Calculations on MgIrGe (P4/nmm) with MACE-MPA-0 (machine-learned potential) yield a minimum optical phonon frequency ω_min at the Γ point (imaginary modes negative) of 98.94 cm⁻¹.
With r2SCAN meta-GGA, we obtain for the (11-20) surface plane of CaLaNi4Ge2 (P-6m2) (8.1 Å thick film) an average nearest-neighbor distance ⟨dNN⟩ of 2.461 Å, a film thickness measured between the outermost atomic centers of 6.796 Å and a shortest interatomic distance of 2.333 Å.
Calculations on Ag2HgSiS3Se (Cm) with r2SCANh yield a calculated widest gap in the density of states around EF of 1.304 eV and a calculated highest occupied to lowest unoccupied eigenvalue gap of 1.304 eV.
Calculations on a neutral Ba vacancy (site 3 of 3) in Ba3LaS4 (P2/c) (32-atom cell, from the pure elements) with TM (remark: doubtful: it includes the strain energy of another functional's geometry) yield a formation energy of 3.0 eV.
With r2SCAN meta-GGA, we obtain for In3Al2N5 (Imm2) a length of lattice vector a of 3.330 Å, a lattice constant b of 17.04 Å and a lattice constant c of 4.684 Å.
With DFT (PBEsol), we obtain for a neutral Sr vacancy in Sr2MgRhO6 (I4/m) (30-atom cell) (remark: not the ground state; doubtful) a density of states within about 0.4 eV of the Fermi energy of 0.647 states/eV per atom, a spin polarization near the Fermi level of -1.63 %, a total magnetization of the cell of 0.788 μB and a maximum site-projected spin moment of 0.835 μB.
With r2SCAN meta-GGA, we obtain for Lu_Nb in niobium monosulfide (P3m1) (1 in every 18 substituted) a density of states within about 0.4 eV of the Fermi energy of 0.571 states/eV per atom.
Calculations on CuSnSb (F-43m) with DFT (PBEsol) yield a minimum optical phonon frequency ω_min at the Γ point (imaginary modes negative) of 91.86 cm⁻¹.
In the lab, GeO2 (P42/mnm) shows a volume of 9.26 Å³/atom (diffraction). With HISS, we obtain for α-PbO2-type germanium dioxide a cell volume per atom of 9 Å³ per atom.
Calculations on neutral Ta_Ti in TiTaNb2C3 (R3m) (28 atoms per supercell, pure elements as reference) with r2SCAN meta-GGA yield a formation energy of 0.4 eV.
Calculations on Na substituting for Zr in Al4Zr2C5 (R-3m) (1 in 6) with DFT-LDA yield a density of states within about 0.4 eV of the Fermi energy of 0.340 states/eV per atom.
When undoped MoO3 (α, orthorhombic, Pnma) is measured, the optical gap is 3.1 eV (powder, 298 K, approximate, UV-Vis diffuse reflectance). Calculations on N_O (next to 1 Mo) in molybdenum trioxide (Pnna) (1 in every 24 substituted) with revM06 yield a calculated widest gap in the density of states around EF of 3.515 eV, a calculated highest occupied to lowest unoccupied eigenvalue gap of 3.515 eV, a total magnetization of the cell of 1 μB and a maximum site-projected spin moment of 0.571 μB.
With r2SCAN+D3(BJ), we obtain for a two-dimensional crystal of MoReS4 (C2/m) (layer count 2) a cleavage energy Ecl of 0.4 J/m^2.
Calculations on the (100) surface plane of Ba8Au2P (C2/m) (13.2 Å thick film) with r2SCAN meta-GGA (remark: doubtful: the cells may differ in a second way, such as a distortion that only some of them made, so their differences needn't come from the stated change) yield a surface energy of 0.2 J/m^2.
Calculations on the (001) surface plane of WCo8 (I4/mmm) (7.0 Å thick film) with HSEsol yield a density of states within about 0.2 eV of the Fermi energy of 0.249 states/eV per atom, a spin polarization near the Fermi level of 29.60 % and a maximum site-projected spin moment of 2.100 μB.
With HSE06 hybrid DFT, we obtain for thortveitite-type calcium pyroarsenate a cell volume per atom of 14 Å³ per atom.
Calculations on the (100) surface plane of Ni4Au3 (I4/mmm) (5.5 Å thick film) with HSE06 hybrid DFT (remark: doubtful: the cells may be in different spin or electronic states, so their differences needn't come from the stated change) yield a density of states within about 0.2 eV of the Fermi energy of 0.262 states/eV per atom, a spin polarization near the Fermi level of -3.47 % and a maximum site-projected spin moment of 1.188 μB.
Calculations on Mg2La3In (P4/mmm) with r2SCAN meta-GGA yield a cell volume per atom of 31 Å³ per atom.
With DFT-LDA, we obtain for Al_In (3-fold site) in In3Se4 (R-3m) (1 in every 12 substituted) (remark: doubtful: it includes the strain energy of another functional's geometry) a substitution energy of -0.6 eV.
With HSE12, we obtain for S_Se in AgAl3As2Se2 (P-4m2) (1 in every 8 substituted) a calculated widest gap in the density of states around EF of 2.391 eV and a calculated highest occupied to lowest unoccupied eigenvalue gap of 2.391 eV.
Calculations on neutral Al_Nb (next to 1 C and 3 N) in Nb3AlC2N2 (P3m1) (32 atoms per supercell, pure elements as reference) with rMS-RPBEl (remark: doubtful: it includes the strain energy of another functional's geometry) yield a formation energy of -1.0 eV.
With DFT (PBEsol), we obtain for Cd_Zn in FeIr2Zn (P4/mmm) (1 in every 8 substituted) a substitution energy of 0.9 eV.
With HSE06 hybrid DFT, we obtain for the (100) surface plane of Ti4CrGa3 (I4/mmm) (10.7 Å thick film) a vacuum work function of 4.6 eV.
Calculations on S_As (site 2 of 2) in Ga5N2PAs2 (R3m) (1 in every 8 substituted) with HSE06 hybrid DFT yield a calculated highest occupied to lowest unoccupied eigenvalue gap of 0.000 eV.